First-principles data

* FeBr2, freestanding sheet: rev-vdW-DF2 work function Φ 5.41 eV
* AlN: PET-OMat-S (machine-learned potential) V/N 10.6 A^3/atom; vs expt.: volume 10.43 Å³/atom (diffraction)
* BiSbSTe2, sheet, two layers, turned 180°, Te over Te: PBE+D3(BJ) adhesion energy between the two layers 0.392 J/m2
* WNbMo2 in Fm-3m: PBE V/N 16.3 A^3/atom
* MoGeSi in I4mm: r2SCAN (remark: doubtful: it includes the strain energy of another functional's geometry) ΔEf -0.27 eV/atom
* SnS2, freestanding sheet: PBE+D3(BJ) electron affinity 5.17 eV
* ordered BaTe0.25Se0.75 in Pm-3m: PBE ΔEf -1.97 eV/atom
* Mo2NiAg in Pmm2: PBE calculated energy gap 0.00 eV
* ZrTiSi2N4O2 in P1, 1 + 1 superlattice: SevenNet-l3i5 (machine-learned potential) V/N 14.9 A^3/atom
* LaYRh2As2 in Imm2, 1 + 1 superlattice: vdW-DF2 N(E) within ~0.4 eV of EF 0.577 states/eV per atom
* Cd2AsI, freestanding sheet, two layers, parallel, I over As: rSCAN electron affinity 4.01 eV
* ZrSSe, sheet: PBE+D3(BJ) electron affinity 5.18 eV
* VWFe4Al2 in P4/mmm, 1 + 1 superlattice: PBEsol maximum site-projected spin moment 0.232 Bohr magnetons
* WVSeSTe2 in P3m1, 2 + 2 superlattice: vdW-DF-C09 V/N 21.6 A^3/atom
* Pd in Fm-3m: PBE a 3.941 Å, ρ 11.54 g cm⁻³, average nearest-neighbour interatomic distance 2.787 Å, average distance from Pd to its 12 nearest neighbors 2.787 Å; vs expt.: a = 3.89 Å (fcc), density 11.97 g/cm³ (fcc, 293 K)
* HfScN2 in P4/mmm, 1 + 1 superlattice: rev-vdW-DF2 V/N 11.4 A^3/atom
* TaVNb2C2N2 in Pm, 2 + 2 superlattice: MACE-MPA-0 (machine-learned potential) ΔEf -0.59 eV/atom
* ZrAsBr, freestanding sheet, two layers, turned 180°, As over Br: r2SCAN (remark: doubtful) electron affinity 3.50 eV
* AgAuNi2Pd2Sn2 in P3m1, 2 + 2 superlattice: LDA N(E) within ~0.4 eV of EF 0.490 states/eV per atom
* MgVAsP in P-6m2, 2 + 2 superlattice: PET-OMat-S (machine-learned potential) bulk modulus B 88 GPa
* MoTe2, freestanding sheet, two layers, turned 180°, Te over Mo: rev-vdW-DF2 electron affinity 4.08 eV
* Al2Ga2P2AsSb in C2, 1 + 1 superlattice: PET-OMat-S (machine-learned potential) V/N 23.6 A^3/atom
* A-type Y2O3: PBEsol a 3.630 Å, c lattice constant 5.772 Å, ρ 5.693 g cm⁻³, average nearest-neighbour interatomic distance 2.253 Å, average distance from Y to its 7 nearest neighbors 2.352 Å; vs expt.: Y2O3 (cubic, Ia-3): density 5.03 g/cm³ (X-ray density)
* HfS2, sheet: PET-MAD-S 1.6+D3(BJ) (machine-learned potential) ΔEf -1.82 eV/atom